Calculated properties

Formula & Space group & Case & Method & Volume per atom [Å^3/atom] & measured \\
\hline
manganese aluminum boride Mn8Al3B6 & Cmmm & treated as non-magnetic & r²SCAN & 9 & - \\
rubidium tantalum oxide Rb3TaO4 & Cmc21 & - & r²SCAN+rVV10 & 22 & - \\
LiTaS3 & C2/m & - & r²SCAN & 21 & - \\
barium bisulfide (Ba(SH)2) & P21/m & - & r²SCAN+rVV10 & 23 & - \\
TaOI2 & Pmmn & - & r²SCAN+rVV10 & 27 & TaOI2 (C2/m): volume = 26.61 Å³/atom (293 K, diffraction) \\
SbSeCl & Pnma & - & optB86b-vdW & 27 & - \\
potassium thorium niobium oxide KTh2Nb3O12 & Cmc21 & - & r²SCAN & 14 & - \\
aluminum niobium oxide AlNbO3 & P-6m2 & - & r²SCAN & 10 & - \\
O4-type lithium cobaltate & - & - & r²SCAN & 8 & LiCoO2 (R-3m): volume = 8.04 Å³/atom (298 K, diffraction) \\
yttrium gold chloride YAuCl6 & P1 & treated as non-magnetic & r²SCAN+D4 & 26 & - \\
AgZnScS3 & R3m & - & r²SCAN & 21 & - \\
CaH2F2 & Pa-3 & - & r²SCAN & 9 & - \\
copper tantalum palladium telluride Cu3TaPdTe4 & Cm & - & r²SCAN & 24 & - \\
niobium sulfide Nb5S & Amm2 & - & GGA-PBE & 17 & - \\
Li2CaSnS4 & I-42m & - & r²SCAN & 22 & - \\
antiperovskite SnCa3O & Pm-3m & - & HSE & 22 & volume = 22.59 Å³/atom (diffraction) \\
Li-Al-Sn compound Li5Al4Sn & P4/mmm & - & r²SCAN & 16 & - \\
PbICl & Pnma & - & rev-vdW-DF2 & 30 & - \\
2H-LiNbSe2 & P63/mmc & - & r²SCAN+D4 & 18 & - \\
dirubidium oxide (Rb2O) & P-3m1 & - & rev-vdW-DF2 & 30 & Rb2O (Fm-3m): volume = 25.52 Å³/atom (diffraction) \\
Sc-Re-In compound Sc2ReIn & Fm-3m & - & r²SCAN+rVV10 & 19 & - \\
Li2SeCl6 & P1 & - & r²SCAN+rVV10 & 22 & - \\
francium barium phosphide FrBaP & R-3m & - & r²SCAN+rVV10 & 44 & - \\
Ir-Pt-Be compound Ir4PtBe7 & P4/mmm & - & r²SCAN+rVV10 & 10 & - \\